Computed values

With r²SCAN+U, we obtain for Li₄Mn₃Fe₃Sb₂O₁₆ [P1, #1] an atomic volume of 10 Å³/atom.
With r²SCAN+rVV10, we obtain for InAlSe3 [P61] an atomic volume of 27 Å³/atom.
Calculations on TaMo₂O₆ [P4₂/mnm, #136] with r²SCAN+rVV10 yield an atomic volume of 11 Å³/atom.
Calculations on VCo₄Ga₃ [I4/mmm, #139] with DFT-r2SCAN yield an atomic volume of 12 Å³/atom.
Calculations on Zr₂Co₂In [P4/mbm, #127] with DFT-r2SCAN yield an atomic volume of 17 Å³/atom.
Calculations on Cr₃Pt₅ [Cmmm, #65] with DFT-r2SCAN yield an atomic volume of 15 Å³/atom.
With DFT-r2SCAN, we obtain for MnFe₅Co₆ [Immm, #71] an atomic volume of 12 Å³/atom.
Calculations on In₄Bi₃As [P-43m, #215] with DFT-PBEsol yield an atomic volume of 35 Å³/atom.
With DFT-HSE06, we obtain for SrCa₅O₆ [C2/m, #12] an atomic volume of 14 Å³/atom.
Calculations on Ca₁₀Bi₄O₃ [I4/mmm, #139] with r²SCAN+rVV10 yield an atomic volume of 24 Å³/atom.
Calculations on HgTeO₄ [C2/c, #15] with DFT-HSE06 yield an atomic volume of 18 Å³/atom.
Measurements on In2Te3 (F-43m) find a volume of 35.18 Å³/atom (diffraction). Calculations on In2Te3 [P-3m1] with HSE06+D3 yield an atomic volume of 29 Å³/atom.
Calculations on Y₂W₂O₇ [I4₁/a, #88] with r²SCAN+U yield an atomic volume of 12 Å³/atom.
Calculations on defect chalcopyrite ZnGa₂S₄ [I-4, #82] with HSE06+D3 yield an atomic volume of 20 Å³/atom.
With DFT-r2SCAN, we obtain for PbZrO₄ [P2₁2₁2, #18] (no spin) an atomic volume of 13 Å³/atom.
Calculations on Cd₄BeIn₂Te₈ [I-4m2, #119] with r²SCAN+rVV10 yield an atomic volume of 33 Å³/atom.
With r²SCANh, we obtain for Ga₂AlN₃ [Cmc2₁, #36] an atomic volume of 11 Å³/atom.
With r²SCAN+rVV10, we obtain for CsKAg₂Te₂ [P-3m1, #164] an atomic volume of 34 Å³/atom.
With DFT-HSE06, we obtain for AgInGeSe₄ [I-4, #82] an atomic volume of 27 Å³/atom.
With DFT-r2SCAN, we obtain for Y₃GeO₇ [C222₁, #20] an atomic volume of 13 Å³/atom.
Calculations on Zn2GeSe4 [I-42m] with DFT-r2SCAN yield an atomic volume of 25 Å³/atom.
Calculations on Ba3Ti2O7 [I4/mmm] with DFT-r2SCAN yield an atomic volume of 14 Å³/atom.
Measurements on Sb2AsS2 (C2/m) find a volume of 24.04 Å³/atom (diffraction). Calculations on Sb2AsS2 [C2/m] with r²SCAN+rVV10 yield an atomic volume of 25 Å³/atom.
As measured, GeTe (Fm-3m) has a volume of 27.16 Å³/atom (diffraction). With HSE06+D3, we obtain for gamma-GeTe an atomic volume of 27 Å³/atom.